First-principles data

We ran PET-OMAD-S (machine-learned potential) on SnPb (space group Fm3̄m) (on the lattice of SnSb) and found that its bulk modulus is 65 GPa.

We ran MACE-MPA-0 (machine-learned potential) on Cu₃In₂AlO₆ (space group C2/m) and found that its bulk modulus is 131 GPa.

When normal spinel MnGa₂O₄ is calculated with SevenNet-l3i5 (machine-learned potential) (remark: not the ground state), the bulk modulus is 166 GPa.

When Zn6S4SeTe (space group P3m1) is calculated with Stillinger-Weber (force field), the bulk modulus is 100 GPa.

We ran DFT (PBE) on ZrN (space group P6̄m2) and found that its bulk modulus is 223 GPa. Measurements on ZrN (Fm-3m) find a bulk modulus of 216 GPa (single crystal, from measured single-crystal elastic constants).

When half-Heusler ScPdSb is calculated with DFT (LDA), the bulk modulus is 120 GPa.

When CuNi₂O₄ (space group Fd3̄m) is calculated with DFT (PBEsol), the bulk modulus is 207 GPa.

We ran DFT (LDA) on zinc-blende InP (space group F-43m) and found that its bulk modulus is 71 GPa. Experimentally, it has a bulk modulus of 71 GPa (from measured elastic constants).

When ZrSSe (space group P3̄m1) is calculated with PET-OMat-S+D3(BJ) (machine-learned potential), the bulk modulus is 39 GPa.

When rock-salt GeS (space group Fm-3m) is calculated with PET-OMat-S (machine-learned potential), the bulk modulus is 64 GPa. Experimentally, GeS (alpha-SnS type, Pnma) has a bulk modulus of 40.7 GPa.

We ran MACE-MPA-0 (machine-learned potential) on HfZr₂NbO₈ (space group P2/m) and found that its bulk modulus is 248 GPa.

We ran SevenNet-l3i5 (machine-learned potential) on Sr₂PbTiO₆ (space group P4mm) and found that its bulk modulus is 57 GPa.

We ran PET-OMat-S (machine-learned potential) on MnFePt₆ (space group P4/mmm) and found that its bulk modulus is 194 GPa.

When BaPbGe2O6 (space group P4/mmm) is calculated with MACE-MPA-0 (machine-learned potential), the bulk modulus is 157 GPa.

We ran rVV10 on rock-salt TiN (space group Fm3̄m) and found that its bulk modulus is 269 GPa. In the lab, TiN (Fm-3m) shows a bulk modulus of 318 GPa (rock-salt).

When InAl4GaN6 (space group P3m1) is calculated with PET-OMat-S (machine-learned potential), the bulk modulus is 171 GPa.

We ran PET-OMAD-S (machine-learned potential) on ordered Sc₀.₅In₀.₅N (space group P4/nmm) and found that its bulk modulus is 183 GPa.

We ran GFN1-xTB (tight binding) on ordered In₀.₂Ga₀.₈P (space group R3m) and found that its bulk modulus is 71 GPa.

We ran PET-MAD-S 1.6 (machine-learned potential) on MgInS₂I (space group P2/m) and found that its bulk modulus is 34 GPa.

When RbCl (space group Fm3̄m) (on the lattice of KCl) is calculated with PET-OMat-S (machine-learned potential), the bulk modulus is 29 GPa. When unstrained RbCl (rocksalt, Fm-3m) is measured, the bulk modulus is 15.6 GPa (293 K).

When Mn₂HfSnO₆ (space group R3) is calculated with MACE-MPA-0 (machine-learned potential), the bulk modulus is 172 GPa.

When face-centered cubic Pt is calculated with DFT (r2SCAN), the bulk modulus is 274 GPa. Measurements on it find a bulk modulus of 278.3 GPa (298 K, isothermal).

We ran SevenNet-l3i5+D3(BJ) (machine-learned potential) on HfSnSSe3 (space group P3m1) and found that its bulk modulus is 37 GPa.

When NiSe (space group Fm3̄m) is calculated with DFT (LDA), the bulk modulus is 144 GPa.

We ran DFT (PBEsol) on B2 TiRu and found that its bulk modulus is 235 GPa.

When ordered AlAs₀.₄Sb₀.₆ (space group I4̄m2) is calculated with SevenNet-l3i5 (machine-learned potential), the bulk modulus is 56 GPa.

When LaAg (space group Pm3̄m) is calculated with DFT (PBEsol), the bulk modulus is 58 GPa. In experiments on LaAg (Pm-3m), the bulk modulus is 48.9 GPa (270 K, from measured elastic constants).

We ran PET-OMat-S (machine-learned potential) on CsSnClI₂ (space group Pmmm) and found that its bulk modulus is 15 GPa.

When Re₃MoO₁₂ (space group Im3̄m) is calculated with DFT (PBEsol), the bulk modulus is 253 GPa.

When Hf₂WNbO₈ (space group Cmmm) is calculated with PET-OMat-S (machine-learned potential), the bulk modulus is 202 GPa.

When ordered InP₀.₅As₀.₅ (space group P4̄m2) is calculated with DFT (PBE), the bulk modulus is 54 GPa.

When La2FeBiO6 (space group R-3) is calculated with DFT (PBE) (remark: not the ground state), the bulk modulus is 103 GPa.